First-principles data

Si2Se (space group Cmcm, no. 63) by PBEsol → atomic volume 22.7 Å3/atom
SnGaCuS4 (space group I-4, no. 82) by r2SCAN → atomic volume 22.0 Å3/atom
AlInCu2S4 (space group I-4, no. 82) by HSE06 → atomic volume 20.1 Å3/atom
LiMgAg3 (space group P4/mmm) by r2SCAN → atomic volume 16.9 Å3/atom
GaSc2S (space group P63/mmc, no. 194) by r2SCAN+rVV10 → atomic volume 19.2 Å3/atom
PrAsO4 (space group I41/a) by r2SCAN → atomic volume 13.0 Å3/atom
Nb2Cu3O8 (space group P-1, no. 2) by r2SCAN+rVV10 → atomic volume 11.3 Å3/atom
Zn2Cd2TeSe3 (space group C2, no. 5) by HSE06 → atomic volume 27.4 Å3/atom
CrB-type PtZr by r2SCAN → atomic volume 19.1 Å3/atom [measured: PtZr (Pm-3m): volume 18.13 Å³/atom (diffraction)]
CrFe4Na3O9 (space group C2/c, no. 15) by r2SCAN+rVV10 → atomic volume 12.2 Å3/atom
MnThSi2 (space group Cmcm, no. 63) by r2SCAN → atomic volume 18.4 Å3/atom
In24CoSi23O72 (space group P312, no. 149) by r2SCAN → atomic volume 13.4 Å3/atom
Ga2Sm (space group P6/mmm, no. 191) by r2SCAN → atomic volume 21.7 Å3/atom [measured: volume 21.66 Å³/atom (diffraction)]
Ba3Bi2Se6 (space group C2/m) by r2SCAN+rVV10 → atomic volume 32.8 Å3/atom
Sc6Se2S3 (space group C2/m, no. 12) by r2SCAN → atomic volume 19.8 Å3/atom
SrCu2Ga3 (space group P6/mmm) by r2SCAN+rVV10 → atomic volume 17.3 Å3/atom
Li2NiO2 (space group Immm) by r2SCAN+U → atomic volume 9.2 Å3/atom [measured: volume 9.39 Å³/atom (diffraction)]
Li16Mn7SiTe8O48 (space group R3) by r2SCAN+U → atomic volume 9.3 Å3/atom
orthorhombic BaSi2 by HSE06 → atomic volume 29.1 Å3/atom [measured: volume 29.03 Å³/atom (diffraction)]
Zn5Tb4Ge6 (space group Cmc21, no. 36) by r2SCAN → atomic volume 20.3 Å3/atom
Cu5Zn8 (space group I-43m) by PBEsol → atomic volume 12.7 Å3/atom [measured: volume 13.46 Å³/atom (diffraction)]
Pt3NbTa2 (space group Pmma, no. 51) by r2SCAN → atomic volume 16.2 Å3/atom
Ca2RhZn6 (space group P-3m1) by r2SCAN → atomic volume 17.9 Å3/atom
PtNd2O4 (space group I4/mmm, no. 139) by r2SCAN → atomic volume 14.3 Å3/atom